DFT results

* fcc nickel: AM05 C12 182.8 GPa, C44 152.8 GPa, largest single-site spin moment (m_max) 0.655 μB [observed: C12 = 151 GPa, C44 = 118.5 GPa (single crystal, 298 K, demagnetised), ordered moment = 0.62 μB (for Ni, neutron scattering)]
* fcc copper: GGA-PBEsol (remark: doubtful) C12 148.6 GPa [observed: C12 = 123 GPa (fcc, single crystal, 298 K)]
* bcc iron: GGA-PBEsol (remark: doubtful) C12 166.3 GPa, Poisson's ratio (Hill) 0.296, polycrystalline longitudinal elastic wave velocity v_l 6.409 km s⁻¹ [observed: C12 = 140 GPa (α, 298 K), Poisson's ratio = 0.29 (Armco iron), longitudinal speed of sound = 5950 m/s, or 5.95 km/s (polycrystal, electrolytic)]
* VZrN2 [P-3m1]: GGA-PBEsol C12 85.99 GPa, C13 217.7 GPa, C33 586.0 GPa, C44 177.5 GPa, largest single-site spin moment (m_max) 0.136 μB, Poisson's ratio (Hill) 0.243
* NiVSb [F-43m]: GGA-PBEsol (remark: doubtful) C12 103.3 GPa
* RuZrN2 [P4/mmm]: GGA-PBEsol C12 310.4 GPa, C13 139.2 GPa, C33 596.6 GPa, C44 36.56 GPa, largest single-site spin moment (m_max) 0.347 μB, Poisson's ratio (Hill) 0.368
* Ni2MnTl [Fm-3m]: GGA-PBE C12 122.7 GPa, C44 60.99 GPa, largest single-site spin moment (m_max) 3.660 μB, Poisson's ratio (Hill) 0.407
* rocksalt chromium nitride: GGA-PBEsol (remark: not the ground state) C12 85.87 GPa, C44 66.25 GPa, largest single-site spin moment (m_max) 1.584 μB, Poisson's ratio (Hill) 0.290, polycrystalline longitudinal elastic wave velocity v_l 7.104 km s⁻¹, shear sound speed (polycrystalline) 3.865 km s⁻¹ [observed: ordered moment = 2.4 μB (for Cr, in the orthorhombic phase below the Néel point, by neutron diffraction); CrN (Fm-3m): Poisson's ratio = 0.22 (film)]